Simulation summary

[DFT (r2SCAN)] MgCdHgTe3 in #20: theoretical density = 5.724 g/cm³, average nearest-neighbor distance ⟨dNN⟩ = 2.810 Å, a = 6.533 Å, lattice parameter b = 19.55 Å, unit cell dimension c = 6.544 Å, avg. NN distance at the Te site (4 neighbors) = 2.828 Å
[DFT (r2SCAN)] La2PdPtGe2N2 in #115, uniaxial strain ε = +0.8% along [110]: a = 4.017 Å, unit cell dimension c = 8.762 Å, theoretical density = 8.839 g/cm³, average nearest-neighbor distance ⟨dNN⟩ = 2.151 Å, shortest Ge–neighbor distance in the first coordination shell = 1.885 Å, maximum first-shell bond length around germanium = 1.885 Å
[DFT-PBEsol] ZrTaCSn in #156: mean atomic volume = 16.3 A^3/atom
[DFT-PBEsol] BaSrCa2P2O in #107: CBM effective mass = 0.21 m0
[DFT-PBEsol] LaNiGe in #194: a = 4.108 Å, unit cell dimension c = 8.417 Å, theoretical density = 7.295 g/cm³, average nearest-neighbor distance ⟨dNN⟩ = 2.638 Å
[DFT-PBEsol] Nb4V2Mo3 in #164, (0001) biaxial strain, ε = +2%: electronic density of states near the Fermi level (within about 0.2 eV) = 1.001 states/eV per atom, avg. in-plane stress (+ = tension) = 5.187 GPa
[MACE-MPA-0 (machine-learned potential)] SiO2 in #227, uniaxial strain ε = +3% along [111]: mean atomic volume = 17.5 A^3/atom; vs experimental value: unstrained SiO2 (Fd-3m): volume = 15.04 Å³/atom (diffraction)
[DFT (r2SCAN)] Hf5Mo2 in #139: theoretical density = 12.70 g/cm³, average nearest-neighbor distance ⟨dNN⟩ = 2.942 Å, a = 3.203 Å, unit cell dimension c = 27.64 Å, first-shell ⟨d⟩ at the Hf site = 3.203 Å
[DFT (r2SCAN)] BaLuCuAlO5 in P4mm: mean atomic volume = 12.3 A^3/atom
[revM06] K2InSbI6 in R3: theoretical VBM–CBM gap = 2.74 eV
[DFT-PBEsol] Pb2CdSnTe4 in #66: electronic density of states near the Fermi level (within about 0.4 eV) = 0.133 states/eV per atom
[DFT-PBEsol] Cr2HfVN4 in #160: mean atomic volume = 9.2 A^3/atom
[rVV10] CrGeO3 in #51, ferromagnetic (100) sheets with alternating magnetization: mean atomic volume = 12.5 A^3/atom
[DFT (r2SCAN)] Cr2NbWN4 in P3m1, +1.6% biaxial strain in the (0001) plane, other dimensions held: electronic density of states near the Fermi level (within about 0.2 eV) = 0.380 states/eV per atom, avg. in-plane stress (+ = tension) = 9.530 GPa
[hybrid DFT (HSE06)] Ti3Si4C7 in #160, (0001) biaxial strain, ε = +0.8%: theoretical direct band gap = 1.998 eV
[hybrid DFT (HSE06)] Ca2SnSiP4 in #82: theoretical VBM–CBM gap = 2.14 eV
[DD-RSH-CAM] Ag2AsOF5 in Imm2: reflectivity at 589 nm = 2.905 %, n at 589 nm = 1.411, Im(ñ) at 589 nm = 0.000, n at 193 nm = 1.512, Im(ñ) at 193 nm = 0.002
[DFT (r2SCAN)] BaAl2NbO6 in #121, under 6 GPa pressure: a = 5.181 Å, unit cell dimension c = 7.649 Å, theoretical density = 6.149 g/cm³, average nearest-neighbor distance ⟨dNN⟩ = 2.001 Å, shortest O–neighbor distance in the first coordination shell = 1.912 Å, maximum first-shell bond length around oxygen = 2.085 Å
[DFT (r2SCAN)] Hf4Si2CN in #164: elastic stiffness c33 = 325.3 GPa, elastic stiffness c44 = 144.1 GPa, νH = 0.243, vL (polycrystal) = 5.474 km/s, shear sound speed (polycrystalline) = 3.190 km/s, ΘD (elastic) = 426.2 K
[HISS+SOC] La2Ni4P3 in #119: mean atomic volume = 16.1 A^3/atom
[hybrid DFT (HSE06)] Ba2ZnAsBi in #36: theoretical VBM–CBM gap = 0.00 eV
[DFT-PBEsol] MoSe3 in #74: mean atomic volume = 22.1 A^3/atom
[PET-OMAD-S (machine-learned potential)] Sc8Si2N2Se3S in C2/m (remark: without LO-TO splitting): highest phonon wavenumber at q = 0 (without LO–TO splitting) = 442 cm^-1
[TM] ThCu2Sb2 in #164: mean atomic volume = 22.6 A^3/atom
[hybrid DFT (HSE06)] Li2AgTaSeS3 in #9: theoretical VBM–CBM gap = 1.51 eV
[MACE-MPA-0 (machine-learned potential)] Hf5Mn4Cu in #123: mean atomic volume = 16.2 A^3/atom
[r²SCAN+rVV10] alpha-NiMoO4, (100) biaxial strain, ε = +1.6%: mean atomic volume = 12.2 A^3/atom
[vdW-DF-cx] LiZn2AlSe4 in #82: theoretical VBM–CBM gap = 1.99 eV
[mTASK] CaB2O4 in #87: CBM effective mass = 1.46 m0
[DFT-PBEsol] ZrSnPt2S8 in #12 (remark: doubtful): orientationally averaged effective hole mass (harmonic average) = 0.860 m0
[DFT (r2SCAN)] TaPb2 in #70: mean atomic volume = 24.2 A^3/atom
[DFT-PBEsol] Rh8Co in I4/mmm, at 2 GPa: mean atomic volume = 13.1 A^3/atom